formula	symmetry	case	experimental value	method	remark	result
CaLaInSn	F-43m, cubic	Ca(Sn)×, 32-atom cell, chemical potentials of the pure elements	-	vdW-DF3-opt1	doubtful: it includes the strain energy of another functional's geometry	formation energy 0.71 eV
Ta₂TiPt₂Se₁₀	Cm, monoclinic	-	-	rVV10	-	density of states within about 0.4 eV of the Fermi level 0.378 states/eV per atom
In₇Sn₂	P-31m, trigonal	-	-	r²SCAN	doubtful	density of states within about 0.4 eV of the Fermi level 0.451 states/eV per atom
Ba₃NiN₂O	P4/mmm, tetragonal	-	-	r2SCAN+rVV10	-	largest spin moment on one atom 1.075 μB
SrCaPt8B2	P6/mmm	-	-	r²SCAN	-	formation energy -0.73 eV per atom
(110)-oriented Ag₂In₃Sn₂ surface	C2/m, monoclinic	8.4-Å-thick slab	-	r2SCAN+SOC	-	work function 4.07 eV
Zn₃Ta₂O₈	C2/c, monoclinic	Co(Ta), 1 of 4 replaced	undoped Zn3Ta2O8 (C2/c): band gap 4.5 eV (powder, UV-Vis diffuse reflectance)	DD-RSH-CAM	doubtful	theoretical widest gap near the Fermi level 3.560 eV
RhCoAl₂	Fm-3m, cubic	Vac(Rh)×, 32-atom cell, chemical potentials of the pure elements	-	GGA-PBEsol	-	formation energy 2.13 eV
(001)-oriented CsTlF₂ surface	C2/m, monoclinic	10.8-Å-thick slab	-	r²SCAN	-	surface energy 0.21 J/m²
In₂AlGaS₃Se	-	sheet	-	PBEsol+D3	doubtful	ionization potential 6.14 eV
LaY₂ScP₄	P2/m, monoclinic	Si(P) (next to 1 La, 2 Sc and 3 Y), 1 of 16 replaced	-	r2SCAN+SOC	-	substitution energy 2.80 eV
(010)-oriented Pd₃Sb₂ surface	Ibam, orthorhombic	16.3-Å-thick slab	-	GGA-PBEsol	-	surface energy 0.70 J/m²
AgCu2Sn4	-	(10-11) film, about 7 Å thick (on the ordered crystal's own axes), with Bi for the outermost Sn	-	GGA-PBEsol	-	mean distance to the nearest neighbour 2.674 Å; height between the outermost atoms 6.498 Å; distance from a replaced site to the nearest atom of the rest of the film 2.777 Å
(110)-oriented Hf₂Ru surface	P4/mmm, tetragonal	4.5-Å-thick slab	-	PBEsol+DMFT	-	largest lasting moment of a d shell in the paramagnet 0.061 μB; largest instantaneous moment of a d shell 1.487 μB; mass enhancement of the quasiparticles 1.030
Nb6MoRu	I4/mmm	-	-	SevenNet-0 (machine-learned potential)	-	formation energy -0.16 eV per atom
beta-WP₂	-	Na(W), 1 of 12 replaced	-	r²SCAN	-	lattice constant a 3.193 Å; lattice constant b 11.27 Å; lattice constant c 5.011 Å; mean distance from the doped site to its 7 nearest neighbours 2.615 Å; change in volume per atom 1.571 %
CsRbBr2F2	I4mm	(100) surface, 10.4 Å film	-	HSEsol+SOC	-	theoretical band gap 3.28 eV
Nb6AlSn	Pm-3	-	-	GGA-PBEsol	doubtful: the cell and its end members may not have kept one structure	energy of mixing from Nb3Al and Nb3Sn in the Pm-3n structure 4.891 meV/atom
SnGe₂Si₂	Imm2, orthorhombic	Vac(Sn)× (site 2 of 2), 30-atom cell, chemical potentials of the pure elements	-	r²SCAN	-	formation energy 2.83 eV
Rh2PtNi	P4/mmm	-	-	r2SCAN+rVV10	-	density of states within about 0.4 eV of the Fermi level 1.136 states/eV per atom; spin polarisation near the Fermi level -33.82 %; largest spin moment on one atom 1.022 μB
(11-20)-oriented K₄CdBi₂ surface	R-3m, rhombohedral	6.1-Å-thick slab	-	N12-SX	-	electron affinity 1.53 eV
Rb₂P₃	Fmmm, orthorhombic	-	a = 9.01, b = 9.641, c = 14.629 Å (diffraction, on the paper's own axes)	r²SCAN	-	lattice constant a 9.026 Å; lattice constant b 9.679 Å; lattice constant c 14.72 Å
(100)-oriented LaCu₂P₂ surface	I4/mmm, tetragonal	7.7-Å-thick slab	-	GGA-PBEsol	-	surface energy 1.21 J/m²
(11-20)-oriented Co₃Pd₂Ni₃ surface	R3m, rhombohedral	5.1-Å-thick slab	-	r2SCAN+rVV10	-	work function 4.52 eV
(100)-oriented TiAl₃N₄ surface	I4/mmm, tetragonal	8.2-Å-thick slab	-	r²SCAN	-	density of states within about 0.2 eV of the Fermi level 0.295 states/eV per atom
BaPo	Fm-3m, cubic	-	-	GGA-PBEsol	without LO-TO splitting	highest zone-center phonon frequency 84 cm⁻¹
ZnGa4Al5	P2/m	-	-	r²SCAN	-	formation energy 0.08 eV per atom
2H-TaS2	P63/mmc	Mo substituting for Ta, 1 in 8	-	HSE06+D3(BJ)	doubtful: it includes the strain energy of another functional's geometry	substitution energy 0.66 eV
Ti₂TaNbN₄	I4/mmm, tetragonal	-	-	MACE-MPA-0 (machine-learned potential)	-	elastic constant C44 58.14 GPa; Poisson's ratio (Hill average) 0.331; longitudinal speed of sound in a polycrystal 6.916 km/s; transverse speed of sound in a polycrystal 3.474 km/s; elastic Debye temperature 534.3 K
(100)-oriented Nb₂IrSi₂ surface	P4/mbm, tetragonal	6.1-Å-thick slab	-	HSE	-	density of states within about 0.2 eV of the Fermi level 0.379 states/eV per atom
(100)-oriented Ti₅In₂Sb surface	I4/mmm, tetragonal	8.3-Å-thick slab	-	GGA-PBEsol	-	surface energy 1.53 J/m²
Pd₉AgSn₂	P4/mmm, tetragonal	-	-	HSE12s	-	density of states within about 0.4 eV of the Fermi level 0.490 states/eV per atom